Within HSE12, a M-GdTaO4(010) slab (16.5 Å thick layer) is found to have a highest spin magnetic moment among all atomic sites of 6.944 Bohr magnetons.

Within r2SCAN+rVV10, triclinic Cr3AgO8 (P-1) is found to have a highest spin magnetic moment among all atomic sites of 2.402 Bohr magnetons.

triclinic Mg2ZnCoF8 (P-1) was studied in hybrid DFT (HSE06), where its highest spin magnetic moment among all atomic sites equals 2.627 Bohr magnetons.

Within HSE12, a tetragonal SrLaNiO4(100) slab (I4mm) (5.7 Å thick layer) is found to have a highest spin magnetic moment among all atomic sites of 1.473 Bohr magnetons.

UPS (P4/nmm) was studied in hybrid DFT (HSE06), where its highest spin magnetic moment among all atomic sites equals 1.829 Bohr magnetons. As measured, UPS (P4/nmm) has an ordered moment of 1.6 μB (ZrSiS type, for U).

Within hybrid DFT (HSE06), Mn3FeSe4F4 (P3m1) is found to have a highest spin magnetic moment among all atomic sites of 4.330 Bohr magnetons.

tetragonal UNCl (P4/nmm) was studied in DFT (r2SCAN), where its highest spin magnetic moment among all atomic sites equals 1.979 Bohr magnetons.

A sheet of CrTe2I (C2/m) (2 layers) was studied in rVV10, where its highest spin magnetic moment among all atomic sites equals 3.083 Bohr magnetons.

Within DFT (r2SCAN), a rhombohedral SmTlSe2(11-20) slab (R-3m) (4.2 Å thick layer) is found to have a highest spin magnetic moment among all atomic sites of 5.089 Bohr magnetons.

Within DFT (r2SCAN), the (110) surface of triclinic CuWO4 (P-1) (6.9 Å film) (remark: not the ground state) is found to have a highest spin magnetic moment among all atomic sites of 0.712 Bohr magnetons.

tetragonal Fe4Al3Ge (P4/mmm) was studied in DFT (PBEsol), where its highest spin magnetic moment among all atomic sites equals 0.715 Bohr magnetons.

Within DFT (r2SCAN), rhombohedral MgV2HfO6 (R3) is found to have a highest spin magnetic moment among all atomic sites of 1.661 Bohr magnetons.

A neutral missing Ca atom in hexagonal Ca3SiO5 (P6_3mc) (36-atom supercell) was studied in DFT (PBEsol), where its highest spin magnetic moment among all atomic sites equals 0.444 Bohr magnetons.

Within DFT (PBEsol), a Cu3Au-type MnPd3(111) slab (6.7 Å thick layer) is found to have a highest spin magnetic moment among all atomic sites of 4.144 Bohr magnetons.

Within HSE06+D3(BJ), tetragonal CuSn3O4 (I4mm) is found to have a highest spin magnetic moment among all atomic sites of 0.694 Bohr magnetons.

Within hybrid DFT (HSE06), antiperovskite Co4N (remark: doubtful: the cells may be in different spin or electronic states, so their differences needn't come from the stated change) is found to have a highest spin magnetic moment among all atomic sites of 1.889 Bohr magnetons. In the lab, Co4N (Pm-3m) shows an ordered moment of 1.75 μB (film, for Co, 17 K, polarised neutron reflectivity at 0.5 T).

A (101)-oriented film of Fe2Co2Pd (about 11 Å thick, orientation given in the ordered crystal's axes, with platinum in place of the outermost cobalt) was studied in DFT (PBEsol), where its highest spin magnetic moment among all atomic sites equals 2.979 Bohr magnetons.

Cd2CoAs2O8 (P-1) was studied in hybrid DFT (HSE06), where its highest spin magnetic moment among all atomic sites equals 2.716 Bohr magnetons.

hexagonal NiCl2 (P6_3mc) was studied in hybrid DFT (HSE06), where its highest spin magnetic moment among all atomic sites equals 1.602 Bohr magnetons. As measured, NiCl2 (R-3m) has an ordered moment of 2.11 μB (for Ni).

MnNiSe2S2 (Cm) was studied in hybrid DFT (HSE06) (remark: doubtful), where its highest spin magnetic moment among all atomic sites equals 3.397 Bohr magnetons.

Within hybrid DFT (HSE06), FePd9Sn2 (P4/mmm) is found to have a highest spin magnetic moment among all atomic sites of 3.895 Bohr magnetons.

Ba3Ti2MnO9 (P-3m1) was studied in vdW-DF2, where its highest spin magnetic moment among all atomic sites equals 2.544 Bohr magnetons.

Within HISS, rhombohedral RbEuS2 (R-3m) is found to have a highest spin magnetic moment among all atomic sites of 6.062 Bohr magnetons.

rhombohedral NaNiAsO4 (R-3) was studied in DFT (PBEsol), where its highest spin magnetic moment among all atomic sites equals 1.565 Bohr magnetons.

Within hybrid DFT (HSE06), orthorhombic ZnVO3 (Cmcm) is found to have a highest spin magnetic moment among all atomic sites of 0.716 Bohr magnetons.

Rh-site Ni in hexagonal La7Rh3 (P6_3mc) (1 in every 12 substituted) was studied in PBE0, where its highest spin magnetic moment among all atomic sites equals 0.144 Bohr magnetons.

Within hybrid DFT (HSE06), wolframite-type FeMoO4 (P2/c) is found to have a highest spin magnetic moment among all atomic sites of 4.050 Bohr magnetons.

Within PBEsol+U+SOC, MgMnTe2 (P-4m2) (remark: not the ground state) is found to have a highest spin magnetic moment among all atomic sites of 4.556 Bohr magnetons and a maximum absolute local orbital moment of 0.011 Bohr magnetons.

Within hybrid DFT (HSE06), a hexagonal CsVCl3(11-20) slab (10.8 Å thick layer) (remark: not the ground state) is found to have a highest spin magnetic moment among all atomic sites of 2.644 Bohr magnetons.

A two-dimensional crystal of monoclinic CrPd2O6 (C2/m) (thickness of 2 layers) was studied in rVV10, where its highest spin magnetic moment among all atomic sites equals 1.780 Bohr magnetons.

HCrO2 (Cc) was studied in DFT (PBEsol) (remark: doubtful: it relaxed to a cell whose proportions differ from the given one's by over 8%), where its highest spin magnetic moment among all atomic sites equals 2.393 Bohr magnetons.

orthorhombic MgScCrS4 (Imma) was studied in r2SCAN+rVV10, where its highest spin magnetic moment among all atomic sites equals 2.895 Bohr magnetons.